Calculated properties

vdW-DF2 predicts that AlB2-type MnB2 in P6/mmm has a spin moment of Mn of 2.32 μB. Experiment gives it an ordered moment of 2.6 μB (for Mn, 77 K).

DFT-PBE gives NaCl-type BaSe an energy of formation of -2.08 eV per atom. Experiment gives it a formation enthalpy of -89 kcal/mol, or -1.93 eV/atom (298.15 K).

RPBE gives skutterudite RhSb3 a volume of 26.3 Å³ per atom. Measurements on it find a volume of 24.59 Å³/atom (diffraction).

DFT-PBE gives LaOs2 in P63/mmc a volume of 19.4 Å³ per atom. Experiment gives LaOs2 (Fd-3m) a volume of 19.29 Å³/atom (diffraction).

vdW-DF2 gives Sr-åkermanite (Sr2MgSi2O7) in P-421m a lattice constant a of 8.148 Å and a lattice constant c of 5.276 Å. In experiments on it, a = 8.01, c = 5.164 Å (powder X-ray diffraction).

rVV10 predicts that CsB3O5 in P212121 has a lattice constant a of 6.141 Å, a lattice constant b of 8.524 Å and a lattice constant c of 9.309 Å. As measured, it has a = 6.18, b = 8.48, c = 9.17 Å (diffraction, on the paper's own axes).

vdW-DF-cx predicts that Sr2SnS3F2 in Pnma has a volume of 20.5 Å³ per atom. Measurements on Sr2SnS3F2 (Pnma) find a volume of 20.79 Å³/atom (diffraction).

r2SCANh gives KPb2Cl5 in P21/c (remark: it relaxed far from the starting structure) a calculated band gap of 4.70 eV. Measurements on KPb2Cl5 (P21/c) find a band gap of 4.79 eV (monoclinic).

BEEF-vdW, Reuss's bound, as under hydrostatic pressure gives CdI2-type CoBr2 a bulk modulus of 13 GPa. Experiment gives it a bulk modulus of 24.9 GPa.

vdW-DF2 predicts that SrSn2Se4 in Fdd2 has a volume of 34.0 Å³ per atom. As measured, it has a volume of 28.99 Å³/atom (293 K, diffraction).

rVV10 predicts that double hexagonal close-packed La has a bulk modulus of 28 GPa. In experiments on it, the bulk modulus is 28 GPa (293 K, adiabatic).

r2SCAN+D4 predicts that α-As2Te3 has a bulk modulus of 24 GPa. Measurements on it find a bulk modulus of 24 GPa (powder, high-pressure X-ray diffraction).

r2SCAN0 predicts that scheelite-type BaMoO4 in I41/a (remark: without LO-TO splitting) has a top optical phonon of 956 cm⁻¹. Experimentally, it has a highest zone-centre phonon of 892 cm⁻¹ (spontaneous Raman).

DFT-HSE06 gives γ-CuBr (geometry: r2SCAN) (remark: on the structure from r²SCAN) an electronic permittivity of 4.26. As measured, CuBr (F-43m) has an electronic permittivity of 4.06 (γ, 298 K).

RPBE predicts that Ca3Al2Si3O12 in Ia-3d has an elastic constant C33 of 266 GPa, an elastic constant C44 of 89.3 GPa and an elastic constant C66 of 89.3 GPa. In experiments on Ca3Al2Si3O12 (Ia-3d), the C44 is 105 GPa (295 K, Brillouin scattering).

DFT-PBE predicts that Cs2W3O9(TeO3) in P63 (remark: of the electrons alone, at long wavelengths) has a refractive index of 2.07 and a birefringence of 0.191.

G0W0@r2SCAN gives K3Ta2AsSe11 in Cc (on the r2SCAN+rVV10 structure) a calculated band gap of 2.33 eV.

revTPSS predicts that perovskite KCuF3 in I4/mcm (remark: in its own antiferromagnetic order) has a net moment of 0.00 μB per atom.

r2SCANh predicts that RbCu2VS4 in Ama2 (geometry: r2SCAN) has a calculated band gap of 1.96 eV. In experiments on it, the band gap is 1.45 eV (optical measurement).

BEEF-vdW gives TbB4 in P4/mbm a lattice constant a of 7.113 Å and a lattice constant c of 4.031 Å. In the lab, it shows a = 7.119, c = 4.029 Å (tetragonal).

DFT-PBEsol predicts that Na3Sn2ClF6 in R-3c has an energy of formation of -2.37 eV per atom.

r2SCANh gives Cs2AgF4 in Cmce a spin moment of Ag of 0.59 μB.

vdW-DF-cx gives β′-Ni2TiAl a spin moment of Ni of 0.00 μB.

PET-OMATPES (a learned potential that was trained on r2SCAN), at its own relaxed structure and not DFT's gives rock-salt PbSe a volume of 29.5 Å³ per atom. Experiment gives PbSe (Fm-3m) a volume of 28.67 Å³/atom (298 K, diffraction).

rev-vdW-DF2 gives o-LiBH4 an energy of formation of -0.34 eV per atom. Measurements on it find a formation enthalpy of -45.6 kcal/mol (298 K).

r2SCAN+rVV10 predicts that altaite (PbTe) has a calculated least direct gap of 1.02 eV. As measured, it has a smallest direct gap of 0.32 eV (rocksalt, 300 K, direct).

rev-vdW-DF2 predicts that monoclinic HfO2 in P21/c has a volume of 11.6 Å³ per atom. Experimentally, HfO2 (P21/c) has a volume of 11.53 Å³/atom (diffraction).

SCAN gives rock-salt LiF an energy of formation of -3.21 eV per atom. When it is measured, the formation enthalpy is -616 kJ/mol (rock salt).

CAM-B3LYP predicts that Bi2ZnB2O7 in Pba2 (geometry: r2SCAN) has a calculated band gap of 6.63 eV. Experimentally, Bi2ZnB2O7 (phase not stated) has a band gap of 3.03 eV.

vdW-DF-cx predicts that orthorhombic YF3 in Pnma has an energy of formation of -4.24 eV per atom. Experimentally, it has a formation enthalpy of -1718.8 kJ/mol, or -4.4535 eV/atom (298 K).

r2SCAN+rVV10 with independent particles and HSE06's gap predicts that chalcopyrite CdSnP2 (r2SCAN+rVV10 optimized structure) has an electronic permittivity of 9.99. As measured, it has an electronic permittivity of 10 (chalcopyrite).

PBE0 gives rock-salt LaTe an elastic constant C33 of 153 GPa, an elastic constant C44 of 7.4 GPa and an elastic constant C66 of 7.4 GPa.